Q: What does r²SCAN+rVV10 give for TlAuI₃ (C2/m)?
A: The band centre from the valence band top (filled shells, I 5p) is -1.81 eV.

Task: estimate the r²SCAN result for PtCu₃Au₄ (C2/m).
Answer: states at the Fermi level per eV per atom of its element (Pt 5d) 0.35, states at the Fermi level per eV per atom of its element (Cu 3d) 0.11 and states at the Fermi level per eV per atom of its element (Au 5d) 0.097

Task: estimate the r²SCAN+rVV10 result for Tl₅PaTe₄ (C2/m).
Answer: nearest neighbours (Pa–Te) 3.07 Å, nearest neighbours (Tl–Te) 3.22 Å and nearest neighbours (Tl–Tl) 3.30 Å

Task: estimate the r²SCAN+rVV10 result for BiSn4Te3 (I4/mmm).
Answer: width of hyperbolic range 0.00 eV and mean interband ε2 from 800 to 2500 nm 62

Q: What does HSE06 give for MoP₅O₁₅ (P2₁/m)?
A: The sizes of the largest moments within atomic spheres (Mo) is 1.10 μB and the sizes of the largest moments within atomic spheres (O) is 0.38 μB.

Task: estimate the r²SCAN result for TiFeCoNi (Pmmm).
Answer: absorption of a small sphere in water (400 to 700 nm) 8.7 μm²/μm³ and absorption of a small sphere in water (700 to 1350 nm) 2.7 μm²/μm³

Task: estimate the r²SCAN result for RbH (Pm-3m).
Answer: volume 22.8 Å³ per atom
In the lab, RbH (Fm-3m) shows a volume of 27.50 Å³/atom (diffraction).

Task: estimate the r²SCAN+rVV10 result for β-Cu₂HgI₄ (I4̄2m).
Answer: mean Bader charge (Cu) 0.38 e, mean Bader charge (Hg) 0.41 e and mean Bader charge (I) -0.29 e

Q: What does r²SCAN give for Ba9Nb10O30 (P-1)?
A: The plasma frequency is 3.62 eV, the rms Fermi velocity is 5.48 ×10⁵ m/s, the resistivity times mean free path is 21.3 ×10⁻¹⁶ Ω m², the lowest plasma frequency is 3.49 eV, the highest plasma frequency is 3.69 eV and the resistivity times mean free path along best axis is 20.7 ×10⁻¹⁶ Ω m².

Q: What does r²SCAN+U give for Sr₂GdUO₆ (Fm3̄m)?
A: The volume is 16.6 Å³ per atom.

Q: What does r²SCAN shifted to the HSE06 gap give for CsTl₃(SeO₃)₂ (P3̄)?
A: The onset of direct absorption at 1 per μm is 4.11 eV, the calculated onset above band gap is 0.25 eV, the onset of direct absorption at 10 per μm is 4.40 eV, the direct absorption at 589 nm is 0.00 per μm and the efficiency of an ideal solar cell 0.5 μm thick by direct absorption is 0.0 %.

Q: What does r²SCAN+rVV10 give for Bi₂MgS₄ (R3̄m)?
A: The bulk over shear modulus is 1.70, the longitudinal sound speed is 3.54 km/s, the transverse sound speed is 2.03 km/s, the mean sound speed is 2.25 km/s, the Debye temperature is 233 K and the minimum lattice thermal conductivity is 0.51 W/(m K).

Q: What does r²SCAN give for Y3AgZn8 (R3m)?
A: The interband ε2 (0.5 eV) is 116, the interband ε2 (0.75 eV) is 68, the interband ε2 (1 eV) is 55, the interband ε2 (1.25 eV) is 35, the interband ε2 (1.5 eV) is 23 and the interband ε2 (2 eV) is 20.

Task: estimate the r²SCAN+rVV10 shifted to the HSE06 gap result for Cs3Sb2I9 (P63/mmc).
Answer: calculated onset above band gap 0.37 eV, onset of direct absorption at 10 per μm 3.06 eV, direct absorption at 589 nm 0.00 per μm and efficiency of an ideal solar cell 0.5 μm thick by direct absorption 11.4 %

Q: What does r²SCAN+rVV10 give for NiSc₆Br₁₀ (P1̄)?
A: The bulk over shear modulus is 1.42, the longitudinal sound speed is 3.69 km/s, the transverse sound speed is 2.22 km/s, the mean sound speed is 2.46 km/s, the Debye temperature is 247 K and the minimum lattice thermal conductivity is 0.52 W/(m K).

Task: estimate the r²SCAN result for Y12Cu6In (Im-3).
Answer: bulk modulus 59 GPa